{"compound": "FeB2", "space_group": "Pnma", "experiment": "FeB2 (P6/mmm): volume = 8.12 Å³/atom (diffraction)", "method": "DFT (r2SCAN)", "volume [Å³/atom]": 7.1}
{"compound": "Gd3Te4 (100) surface", "space_group": "No. 139", "method": "r2SCAN+rVV10", "work function [eV]": 3.69}
{"compound": "ErHf2Sn", "space_group": "Cmcm", "method": "DFT (r2SCAN)", "formation energy [eV/atom]": -0.25}
{"compound": "PtNa2H6", "space_group": "No. 225", "method": "hybrid DFT (HSE06)", "calculated band gap [eV]": 4.61}
{"compound": "L10 GaMn", "space_group": "No. 123", "method": "DFT (r2SCAN)", "shear modulus [GPa]": 67, "Young's modulus [GPa]": 165}
{"compound": "NbLaSi", "space_group": "No. 129", "system": "ISPIN = 1", "method": "DFT (r2SCAN)", "formation energy [eV/atom]": -0.59}
{"compound": "MnN", "space_group": "No. 216", "method": "DFT (r2SCAN)", "density [g/cm³]": 5.22, "energy above competing phases [meV/atom]": 149, "cohesive energy [eV/atom]": 4.45, "states at Fermi level [per eV per atom]": 0.69}
{"compound": "CrNaSi2O6 pyroxene (110) surface", "method": "r2SCAN+U", "ionization energy [eV]": 6.20}
{"compound": "MgBaH4", "space_group": "No. 63", "method": "DFT (r2SCAN)", "volume [Å³/atom]": 13.5}
{"compound": "Cd5TeS4", "space_group": "I-4m2", "experiment": "CdS0.8Te0.2 (alloy): optical gap = 2.0 eV (film, direct allowed transition, Tauc plot); CdS0.8Te0.2 (alloy, wurtzite, P63mc): optical gap = 2.0 eV (film, direct allowed transition, optical transmission)", "method": "HSE06+D3", "calculated least direct gap [eV]": 1.49, "calculated band gap with spin-orbit coupling [eV]": 1.27, "density [g/cm³]": 5.20, "energy above competing phases [meV/atom]": 21}
{"compound": "CoF3", "space_group": "R-3c", "experiment": "ordered moment = 4.4 μB (rhombohedral VF3 type, for Co, neutron diffraction)", "method": "hybrid DFT (HSE06)", "largest atomic moment [μB]": 3.17, "magnetisation [T]": 0.00, "lead of parallel spins over the best other order [meV per magnetic atom]": -138}
{"compound": "Cs2CeCl6", "space_group": "P-3m1", "method": "DFT (r2SCAN)", "net magnetic moment [μB/atom]": 0.00}
{"compound": "chalcopyrite CuInS2", "space_group": "I-42d", "experiment": "bulk modulus = 75 GPa", "method": "DFT (r2SCAN)", "bulk modulus [GPa]": 74}
{"compound": "Cd2MnTe3", "space_group": "I-4m2", "method": "DFT (r2SCAN)", "density [g/cm³]": 5.41, "energy above competing phases [meV/atom]": 8, "cohesive energy [eV/atom]": 2.60}
{"compound": "Mg4VO5", "space_group": "C2/m", "method": "hybrid DFT (HSE06)", "largest atomic moment [μB]": 2.19, "magnetisation [T]": 0.00, "lead of parallel spins over the best other order [meV per magnetic atom]": -148}
{"compound": "Ti3SbN", "space_group": "No. 63", "method": "DFT (r2SCAN)", "bulk modulus [GPa]": 152}